First-principles data

DFT (r2SCAN) predicts that ErTa₃O₉ (P2₁/m, #11) has a density of 8.93 g/cm^3 and an energy above the convex hull of competing phases of 2 meV per atom.

Experiment gives LuVO4 (I41/amd) a band gap of 3.87 eV (luminescence excitation spectra). G0W0 from r²SCAN gives zircon-type LuVO₄ (start: r²SCAN) a lowest direct r2SCAN+G0W0 bandgap of 5.14 eV and an energy difference between the lowest direct and fundamental quasiparticle gaps (G₀W₀, r²SCAN starting point) of 0.02 eV.

r²SCAN+U gives Y₂Mo₃O₁₂ (Pba2, #32) a formation enthalpy of -2.6 eV atom⁻¹.

G0W0 from r²SCAN (with r²SCAN's spin-orbit coupling added) predicts that InGa(BO₃)₂ (R3̄, #148) has a theoretical minimum direct band gap (G0W0+SOC) of 6.54 eV and a theoretical ΔEg (direct minus fundamental, SOC-corrected G0W0) of 0.22 eV.

DFT (r2SCAN) predicts that Ti₂V₄O₉ (P3̄c1, #165) has a density of 4.84 g/cm^3, an energy above the convex hull of competing phases of -13 meV per atom and an atomization energy per atom of 6.47 eV atom⁻¹.

DFT (r2SCAN) predicts that SrMg₂Bi₂ (P3̄m1, #164) has a formation enthalpy of -0.8 eV atom⁻¹.

hybrid DFT (HSE06) predicts that LaTmCu₂W₄O₁₆ (P1, #1) has a density of 7.58 g/cm^3 and an energy above the convex hull of competing phases of 45 meV per atom.

DFT (r2SCAN) predicts that the neutral V_O defect in MgIn₂O₄ (Imma, #74) has a ΔM_tot per vacancy of 0.00 Bohr magnetons.

r²SCAN+rVV10 gives MgTi₄N₅ (C2/m, #12) a cell volume per atom of 9 Å^3/atom.

When Ca6Al7O16 (I-43d) is measured, the volume is 14.79 Å³/atom (diffraction). DFT (r2SCAN) gives C12A7 electride (Ca₆Al₇O₁₆) a cell volume per atom of 15 Å^3/atom.

DFT (r2SCAN) gives CaLaFeTiO₆ (Pc, #7) a bulk modulus K of 183 GPa.

hybrid DFT (HSE06) predicts that Ba5SnIr4O18 (P1) has a theoretical band-gap energy of 0.9 eV.

DFT (r2SCAN) predicts that Y₃Al₄ (Immm, #71) (remark: the magnetic order is undecided) has a magnetic moment per atom of 0.1 Bohr magnetons per atom.

DFT (r2SCAN) predicts that a dilute Zn solute in FeCo4 (I4/m) has an E_sol(Zn) of -0.01 eV, a dissolution energy of zinc at saturation of 0.11 eV and a Zn impurity relaxation volume Ω_rel of 1.1 Å³.

DD-RSH-CAM with spin-orbit coupling predicts that Ag₂ZnGaF₇ (Imma, #74) has a theoretical minimum direct energy gap less the fundamental gap with the dielectric-dependent range-separated hybrid DD-RSH-CAM of 0.03 eV.

r²SCAN+rVV10 predicts that YbAu₂In₄ (P2₁/m, #11) has a formation enthalpy of -0.5 eV atom⁻¹.

r²SCAN+rVV10 gives the (110) surface of Al₄Sb₃As (P4̄3m, #215) a surface energy of 0.8 J/m2.

DFT (r2SCAN) predicts that Y₃Mg₂Tl (P3̄m1, #164) has a shear modulus μ of 30 GPa and a Young's modulus of elasticity of 75 GPa.

DFT (r2SCAN) predicts that NiIrO₄ (Cmmm, #65) has a bulk modulus K of 201 GPa.

DFT (r2SCAN) gives the (111) surface of D8m W₅Si₃ a WF of 4.5 eV.

hybrid DFT (HSE06) gives Ba₈Bi₄O₁₇ (Cm, #8) a theoretical min. direct gap of 2.17 eV, a theoretical band gap including spin-orbit coupling of 2.13 eV, a density of 7.01 g/cm^3 and an energy above the convex hull of competing phases of 9 meV per atom.

HSE06+D3 predicts that BiScTe₃ (R3m, #160) has a magnetic moment per atom of 0.0 Bohr magnetons per atom.

r²SCAN+rVV10 predicts that CaCeGe₂ (Cmcm, #63) has a bulk modulus K of 61 GPa.

DFT (r2SCAN) gives CeCu₄Si₃ (P4/mmm, #123) a density of 6.48 g/cm^3, an energy above the convex hull of competing phases of 52 meV per atom, an atomization energy per atom of 4.56 eV atom⁻¹ and a D(EF) of 0.52 per eV per atom.

rev-vdW-DF2 gives CuPN2 (I-42d) a density of 5.26 g/cm^3 and an energy above the convex hull of competing phases of -14 meV per atom.

r²SCAN+rVV10 gives In2SiTe4 (I-4) a magnetic moment per atom of 0.0 Bohr magnetons per atom.

DFT (r2SCAN) predicts that Th₆MnHg₂ (P6̄2m, #189) has a minimum site-exchange energy of two unlike atoms of 0.55 eV.

r²SCAN+rVV10 predicts that BaAuGa (P2₁3, #198) has a density of 8.07 g/cm^3, an energy above the convex hull of competing phases of -44 meV per atom, an atomization energy per atom of 3.74 eV atom⁻¹ and a D(EF) of 0.23 per eV per atom.

hybrid DFT (HSE06) predicts that Pb₂Y₂O₇ (Fd3̄m, #227) has a theoretical band-gap energy of 2.3 eV.

DFT (r2SCAN) gives TiAl₂ (P6₃/mmc, #194) (elements: metals) a minimum site-exchange energy of two unlike atoms of 2.05 eV.

hybrid DFT (HSE06) gives Sc₁₅ZrMo₈O₄₈ (P1, #1) a theoretical band-gap energy of 1.4 eV.

DFT (r2SCAN) predicts that the neutral V_Hf defect in Hf₂GaGe (P2₁/m, #11) (Hf-rich regime) has an energy of formation of 3.1 eV.